DFT results

lanthanum dititanate (La$_{2}$Ti$_{2}$O$_{7}$) (space group C2/m, #12), (110) face, slab thickness = 5.8 Å | GGA-PBEsol | calculated smallest direct gap: 3.672 eV [expt.: bulk La2Ti2O7 (layered perovskite, P21): band gap = 4.05 eV (powder, UV-Vis diffuse reflectance)]
(100) SbSiTi surface (space group P4/nmm, #129), slab thickness = 10.8 Å | r²SCAN | work function: 4.34 eV
C$_{3}$NH$_{5}$Br, two-dimensional crystal | HSEsol | calculated widest gap near the Fermi level: 4.977 eV | calculated gap between filled and empty levels: 4.977 eV
(110) GeS$_{4}$Sc$_{5}$ surface (space group I4/m, #87), slab thickness = 11.7 Å | optB86b-vdW | work function: 2.95 eV
Ba$_{4}$F$_{10}$Sn (space group I4/m, #87) | GGA-PBEsol | bulk modulus: 66 GPa
(110) AlCu$_{2}$Mn Heusler alloy surface (space group Fm-3m, #225), slab thickness = 8.3 Å | GGA-PBEsol | surface energy: 1.80 J/m2
AgAu$_{3}$C$_{8}$K$_{4}$ (space group Fmmm, #69) | HSE | formation energy: 0.23 eV/atom
(100) Fe$_{2}$GeMnN surface (space group I4/mcm, #140), slab thickness = 7.7 Å | HSE (remark: not the ground state) | calculated band gap: 0.00 eV
AgAl$_{4}$CoNi$_{2}$ (space group P4/mmm, #123) | HSE | density of states within about 0.4 eV of the Fermi level: 0.214 states/eV per atom | spin polarisation near the Fermi level: -16.87 % | largest spin moment on one atom: 1.425 μB
(11-20) AuBa$_{2}$P surface (space group R-3m, #166), slab thickness = 4.6 Å | GGA-PBEsol | calculated smallest direct gap: 1.094 eV
Al$_{8}$NiZr$_{2}$ (space group P4/mmm, #123), neutral aluminum vacancy (site 2 of 3), 33 atoms per supercell, pure elements as reference | HSE (remark: doubtful: it includes the strain energy of another functional's geometry) | formation energy: 1.25 eV
HfNiPtZn (space group F-43m, #216) | GGA-PBEsol | density of states within about 0.4 eV of the Fermi level: 0.596 states/eV per atom
(100) Au$_{2}$BaGaMg surface (space group I-4m2, #119), slab thickness = 6.6 Å | r²SCAN (remark: doubtful) | density of states within about 0.2 eV of the Fermi level: 0.442 states/eV per atom
SrRhSn (space group P4/nmm) | r2SCAN+SOC (remark: doubtful: it includes the strain energy of another functional's geometry) | formation energy: -0.68 eV/atom
Mg15Rh3CuHg2 (space group C2/m) | GGA-PBEsol | volume: 19.5 Å³/atom
(100) AuOY surface (space group P4/nmm, #129), slab thickness = 7.6 Å | MACE-MPA-0 (machine-learned potential) | surface energy: 0.91 J/m2
C$_{2}$WY (space group Pnma, #62) | HSE12s+SOC | density of states within about 0.4 eV of the Fermi level: 0.260 states/eV per atom
(100) LaSeSn surface (space group I4/mmm, #139), slab thickness = 6.3 Å | r²SCAN | surface energy: 0.88 J/m2
(110) Au$_{8}$Sn surface (space group I4/mmm, #139), slab thickness = 12.5 Å | GGA-PBEsol | density of states within about 0.2 eV of the Fermi level: 0.342 states/eV per atom
(010) HfNb$_{2}$Sn surface (space group P2$_{1}$/m, #11), slab thickness = 3.6 Å | r2SCAN+D3(BJ)+SOC | work function: 3.64 eV
Ge$_{3}$Si$_{7}$Sn$_{2}$ (space group Cm, #8), arsenic atom occupying a germanium lattice site (next to 2 Ge and 2 Si), 1/9 substitution | r²SCAN (remark: doubtful) | substitution energy: 0.52 eV
CrMoNa$_{2}$O$_{4}$ (space group P2/m, #10), antimony atom occupying a molybdenum lattice site, 1/4 substitution | PBEsol+DMFT | largest lasting moment of a d shell in the paramagnet: 2.917 μB | largest instantaneous moment of a d shell: 3.044 μB
InTi$_{3}$ (space group Fm-3m, #225), neutral titanium vacancy (next to 8 Ti), 32 atoms/cell | r²SCAN | density of states within about 0.4 eV of the Fermi level: 0.860 states/eV per atom | spin polarisation near the Fermi level: -13.95 % | net spin moment of the cell: 14.37 μB | largest spin moment on one atom: 1.596 μB
(11-20) AuIn$_{4}$Sb surface (space group R-3m, #166), slab thickness = 6.9 Å | PET-MAD-S 1.6 (machine-learned potential) | surface energy: 0.51 J/m2